Simulation summary

MnNbTa2 in #123 by r2SCAN meta-GGA → unscreened Drude plasma energy 6.42 eV, minimum unscreened plasma energy over polarizations 5.18 eV, lowest plasmon excitation energy 21.98 eV, percentage of solar radiation absorbed by an opaque slab 37 %, light transmittance τv of a 10 nm layer 18 %, spectral width of the hyperbolic regime 0.00 eV
NiCo3 in #59 by r2SCAN meta-GGA → unscreened Drude plasma energy 6.43 eV, minimum unscreened plasma energy over polarizations 6.32 eV, Q_LSP (−ε′/ε″) at 633 nm 0.25, percentage of solar radiation absorbed by an opaque slab 31 %, light transmittance τv of a 10 nm layer 12 %, spectral width of the hyperbolic regime 0.00 eV
GaPdMg2 in #11 by r2SCAN meta-GGA → unscreened Drude plasma energy 5.79 eV, minimum unscreened plasma energy over polarizations 4.90 eV, lowest plasmon excitation energy 13.37 eV, Q_LSP (−ε′/ε″) at 633 nm 0.95, percentage of solar radiation absorbed by an opaque slab 26 %, light transmittance τv of a 10 nm layer 28 %
Ca5YAg6 in Cmmm by r2SCAN meta-GGA → unscreened Drude plasma energy 5.04 eV, minimum unscreened plasma energy over polarizations 4.56 eV, lowest plasmon excitation energy 7.16 eV, Q_LSP (−ε′/ε″) at 633 nm 0.54, percentage of solar radiation absorbed by an opaque slab 31 %, light transmittance τv of a 10 nm layer 48 %
Pt7Mg4Ge6 in #229 by r2SCAN meta-GGA → unscreened Drude plasma energy 2.97 eV, lowest plasmon excitation energy 18.38 eV, percentage of solar radiation absorbed by an opaque slab 44 %, light transmittance τv of a 10 nm layer 20 %, mean interband ε″ (800–2500 nm) 33
Ag2ZnGa3 in Pmm2 by r2SCAN meta-GGA → unscreened Drude plasma energy 7.62 eV, minimum unscreened plasma energy over polarizations 7.43 eV, lowest plasmon excitation energy 12.48 eV, Q_LSP (−ε′/ε″) at 633 nm 1.5, percentage of solar radiation absorbed by an opaque slab 16 %, light transmittance τv of a 10 nm layer 17 %
indium in #63 by r2SCAN meta-GGA → unscreened Drude plasma energy 9.92 eV, minimum unscreened plasma energy over polarizations 9.29 eV, lowest plasmon excitation energy 11.03 eV, Q_LSP (−ε′/ε″) at 633 nm 2.4, percentage of solar radiation absorbed by an opaque slab 10 %, light transmittance τv of a 10 nm layer 15 %; vs experimental value: In (I4/mmm): plasma energy = 10.9 eV (unrestricted Drude plus two-Lorentz fit)
SrPdSb2 in Cmcm by r²SCAN+rVV10 → unscreened Drude plasma energy 4.48 eV, minimum unscreened plasma energy over polarizations 2.55 eV, lowest plasmon excitation energy 11.37 eV, Q_LSP (−ε′/ε″) at 633 nm 0.12, percentage of solar radiation absorbed by an opaque slab 44 %, light transmittance τv of a 10 nm layer 41 %
Rh2Y3B2N3 in #139 by r2SCAN meta-GGA → unscreened Drude plasma energy 3.09 eV, minimum unscreened plasma energy over polarizations 2.74 eV, lowest plasmon excitation energy 12.31 eV, percentage of solar radiation absorbed by an opaque slab 57 %, light transmittance τv of a 10 nm layer 49 %, spectral width of the hyperbolic regime 0.00 eV
CuSeS in Pmn21 by r2SCAN meta-GGA → unscreened Drude plasma energy 4.65 eV, minimum unscreened plasma energy over polarizations 4.18 eV, lowest plasmon excitation energy 19.55 eV, percentage of solar radiation absorbed by an opaque slab 52 %, light transmittance τv of a 10 nm layer 67 %, spectral width of the hyperbolic regime 0.00 eV
TaZr2HfN in #123 by r2SCAN meta-GGA → unscreened Drude plasma energy 4.60 eV, lowest plasmon excitation energy 13.20 eV, Q_LSP (−ε′/ε″) at 633 nm 0.03, percentage of solar radiation absorbed by an opaque slab 42 %, light transmittance τv of a 10 nm layer 23 %, spectral width of the hyperbolic regime 0.00 eV
InPd6Ba2B in #166 by r2SCAN meta-GGA → unscreened Drude plasma energy 3.20 eV, minimum unscreened plasma energy over polarizations 3.03 eV, lowest plasmon excitation energy 10.86 eV, percentage of solar radiation absorbed by an opaque slab 47 %, light transmittance τv of a 10 nm layer 27 %, spectral width of the hyperbolic regime 0.00 eV
Bi4Rh6Sr in #187 by r2SCAN meta-GGA → unscreened Drude plasma energy 2.81 eV, minimum unscreened plasma energy over polarizations 2.69 eV, lowest plasmon excitation energy 14.80 eV, percentage of solar radiation absorbed by an opaque slab 46 %, light transmittance τv of a 10 nm layer 23 %, spectral width of the hyperbolic regime 0.00 eV
Ba2Zn4SnGe3 in P-4m2 by r2SCAN meta-GGA → unscreened Drude plasma energy 4.60 eV, minimum unscreened plasma energy over polarizations 1.27 eV, lowest plasmon excitation energy 12.15 eV, percentage of solar radiation absorbed by an opaque slab 44 %, light transmittance τv of a 10 nm layer 20 %, spectral width of the hyperbolic regime 0.43 eV
In2ZnCu8 in #71 by r2SCAN meta-GGA → unscreened Drude plasma energy 7.49 eV, minimum unscreened plasma energy over polarizations 6.59 eV, lowest plasmon excitation energy 11.98 eV, Q_LSP (−ε′/ε″) at 633 nm 2.5, percentage of solar radiation absorbed by an opaque slab 20 %, light transmittance τv of a 10 nm layer 42 %
ZnAuPd in #8 by r2SCAN meta-GGA → unscreened Drude plasma energy 6.54 eV, minimum unscreened plasma energy over polarizations 4.62 eV, Q_LSP (−ε′/ε″) at 633 nm 0.44, percentage of solar radiation absorbed by an opaque slab 33 %, light transmittance τv of a 10 nm layer 30 %, spectral width of the hyperbolic regime 0.00 eV
MgLaGeSi in #141 by r2SCAN meta-GGA → unscreened Drude plasma energy 3.09 eV, minimum unscreened plasma energy over polarizations 2.17 eV, lowest plasmon excitation energy 14.36 eV, percentage of solar radiation absorbed by an opaque slab 46 %, light transmittance τv of a 10 nm layer 23 %, spectral width of the hyperbolic regime 0.00 eV
Mg3Cu13 in P4mm by r2SCAN meta-GGA → unscreened Drude plasma energy 6.86 eV, minimum unscreened plasma energy over polarizations 5.70 eV, lowest plasmon excitation energy 10.08 eV, Q_LSP (−ε′/ε″) at 633 nm 2.9, percentage of solar radiation absorbed by an opaque slab 19 %, light transmittance τv of a 10 nm layer 48 %
Rh2Ba2Si in #15 by r2SCAN meta-GGA → unscreened Drude plasma energy 2.82 eV, minimum unscreened plasma energy over polarizations 1.89 eV, lowest plasmon excitation energy 10.44 eV, percentage of solar radiation absorbed by an opaque slab 49 %, light transmittance τv of a 10 nm layer 29 %, spectral width of the hyperbolic regime 0.00 eV
Ni4Hf2ScGe4 in #71 by r2SCAN meta-GGA → unscreened Drude plasma energy 2.41 eV, minimum unscreened plasma energy over polarizations 1.78 eV, lowest plasmon excitation energy 17.88 eV, percentage of solar radiation absorbed by an opaque slab 49 %, light transmittance τv of a 10 nm layer 23 %, spectral width of the hyperbolic regime 0.00 eV
SnZn3Pd4La2 in #115 by r2SCAN meta-GGA → unscreened Drude plasma energy 3.98 eV, minimum unscreened plasma energy over polarizations 2.61 eV, lowest plasmon excitation energy 11.20 eV, Q_LSP (−ε′/ε″) at 633 nm 0.61, percentage of solar radiation absorbed by an opaque slab 36 %, light transmittance τv of a 10 nm layer 35 %
NbW4Mo5 in P4/mmm by r2SCAN meta-GGA → unscreened Drude plasma energy 6.84 eV, minimum unscreened plasma energy over polarizations 6.16 eV, lowest plasmon excitation energy 11.95 eV, Q_LSP (−ε′/ε″) at 633 nm 0.05, percentage of solar radiation absorbed by an opaque slab 36 %, light transmittance τv of a 10 nm layer 18 %
Ta3Ni4Si4 in Immm by r2SCAN meta-GGA → unscreened Drude plasma energy 3.22 eV, minimum unscreened plasma energy over polarizations 2.74 eV, lowest plasmon excitation energy 20.96 eV, percentage of solar radiation absorbed by an opaque slab 49 %, light transmittance τv of a 10 nm layer 24 %, spectral width of the hyperbolic regime 0.00 eV
Sn6PtBa2 in #164 by r2SCAN meta-GGA → unscreened Drude plasma energy 3.84 eV, minimum unscreened plasma energy over polarizations 3.46 eV, lowest plasmon excitation energy 11.54 eV, Q_LSP (−ε′/ε″) at 633 nm 0.09, percentage of solar radiation absorbed by an opaque slab 41 %, light transmittance τv of a 10 nm layer 25 %